Computed values

Hg4Se2Te3Zn [Imm2]
functional: Stillinger-Weber (force field)
volume: 30.2 Å³/atom

Mn5Ta4Ti [P4/mmm]
functional: r2SCAN
calculated band gap: 0.00 eV

Co2Pd3Ni4 [C2/m]
functional: PBEsol
shortest distance between two atoms: 2.431 Å

Nb14MoIn [P4/mmm], V substituting for Nb (site 2 of 5), 1 in 28
functional: LDA
remark: doubtful: it includes the strain energy of another functional's geometry
substitution energy: 0.41 eV

TiV2, (10-10) thin film, about 13 Å thick, with Ta for the outermost V
functional: HSE06
work function: 4.02 eV

AgGaHg2Te4 [I-42m], Cu on the Hg site (Cu_Hg), 1 in 8
functional: HSE06
remark: doubtful: a missing or small moment may come from starting with too little spin, or none
calculated gap between filled and empty levels: 0.000 eV

In5As4Sb [Imm2], (100) surface, 8.7 Å film
functional: PET-OMAD-S (machine-learned potential)
surface energy: 0.48 J/m2

Pd5Au2Zn2 [C2/m], (010) surface, 7.9 Å film
functional: r2SCAN+SOC
remark: doubtful: it includes the strain energy of another functional's geometry
surface energy: 1.48 J/m2

Cu2Ga2S5Zn [Cm]
functional: rSCAN
onset of strong absorption (10 per μm): 2.611 eV
reflectance at 589 nm: 24.21 %
refractive index at 589 nm: 2.907
extinction coefficient at 589 nm: 0.281
refractive index at 193 nm: 2.666
extinction coefficient at 193 nm: 1.758

Al6C3N2 [R-3m], Pt substituting for Al (next to 1 C and 3 N), 1 in 24
functional: HSE06
remark: doubtful
net spin moment of the cell: 0.500 μB
largest spin moment on one atom: 0.250 μB

Hf2Pt2AlBi [I-42d]
functional: HLE17
calculated band gap: 0.67 eV

C6Ti3V2Zr [C2/m]
functional: LDA
density of states within about 0.4 eV of the Fermi level: 0.361 states/eV per atom

Y2Ni4ZnAs3 [P-4m2], neutral As vacancy (4-fold site), 30-atom cell
functional: HSE06
density of states within about 0.4 eV of the Fermi level: 0.404 states/eV per atom

Al2S3 [Cmc21]
functional: rVV10
hole mass (harmonic mean over directions): 0.838 m_e
shear modulus (Hill average): 23.37 GPa
Young's modulus (Hill average): 59.72 GPa
Poisson's ratio (Hill average): 0.278

La2IrNi4Sb3 [P-4m2], neutral La vacancy, 30-atom cell
functional: GAM
density of states within about 0.4 eV of the Fermi level: 0.987 states/eV per atom

Sb2Ti6V [P-62m], neutral Sb on the Ti site (Sb_Ti) (13-fold site), 27-atom cell
functional: r2SCAN
mean outward shift of the defect site's first shell of neighbours: 0.009 Å
largest shift of a host atom: 0.329 Å

Bi3BrO4 [P4/mmm], Ge on the Bi site (Ge_Bi) (8-fold site), 1 in 12
functional: GW (G₀W₀@HSE06)
remark: doubtful
calculated widest gap near the Fermi level: 1.370 eV

As6In8PSb [Fmm2], neutral Li interstitial (Li_i), 32-atom cell, from the pure elements
functional: r2SCAN+D3(BJ)-ATM
remark: doubtful
formation energy: -0.26 eV

TiNb10 [C2/m], Ta substituting for Nb (site 1 of 5), 1 in 30
functional: HSEsol
density of states within about 0.4 eV of the Fermi level: 1.200 states/eV per atom

AuMg2Rh [Fm-3m], neutral Rh on the Mg site (Rh_Mg), 32-atom cell
functional: r2SCAN
mean outward shift of the defect site's first shell of neighbours: 0.007 Å
largest shift of a host atom: 0.049 Å

Al2Ti3Zn [P4/mmm]
functional: LDA
remark: doubtful: it includes the strain energy of another functional's geometry
formation energy: -0.36 eV/atom

CoITe [C2/m], atomically thin sheet, 2 layers
functional: TM
ionization potential: 4.87 eV

BaSb2SnZn [Cc], neutral Ba vacancy (V_Ba), 30-atom cell
functional: r2SCAN
remark: doubtful
density of states within about 0.4 eV of the Fermi level: 0.196 states/eV per atom

Br6KNaTe [P312], neutral K self-interstitial (K_i), 27-atom cell, from the pure elements
functional: LDA
remark: doubtful: it includes the strain energy of another functional's geometry
formation energy: -2.82 eV

CoNi [P-6m2]
functional: BEEF-vdW
density of states within about 0.2 eV of the Fermi level: 1.109 states/eV per atom
mean Fermi velocity: 3.012 10⁵ m/s
spin polarisation near the Fermi level: -73.24 %
largest spin moment on one atom: 1.725 μB
observed: CoNi (alloy, Fm-3m): ordered moment 1.8 μB (for Co, neutron diffuse scattering)

Co2Ga4Zr3 [P-6], neutral Ga on the Co site (Ga_Co) (next to 3 Ga and 6 Zr), 27-atom cell
functional: HSE06
density of states within about 0.4 eV of the Fermi level: 0.281 states/eV per atom

skutterudite IrP3 [Im-3], Sn on the P site (Sn_P), 1 in 24
functional: HSE06
substitution energy: 2.36 eV

Al3Pt5 [Pbam]
functional: LDA
density of states within about 0.4 eV of the Fermi level: 0.293 states/eV per atom

CuSi3Y [P2/m], (110)-oriented surface, 8.4 Å film
functional: r2SCAN
density of states within about 0.2 eV of the Fermi level: 0.216 states/eV per atom

AsGa4NP2 [Cm], (010)-oriented surface, 5.6 Å film
functional: r2SCAN
surface energy: 0.83 J/m2

CsCl-type CuPd, Zr on the Cu site (Zr_Cu), 1 in 16
functional: r2SCAN
remark: doubtful: the average over energy may be far from the value at the Fermi level itself, and can even change the other way
density of states within about 0.4 eV of the Fermi level: 0.422 states/eV per atom

O2Ru [Pa-3], Bi on the Ru site (Bi_Ru), 12.5% Bi
functional: WC
density of states within about 0.4 eV of the Fermi level: 0.589 states/eV per atom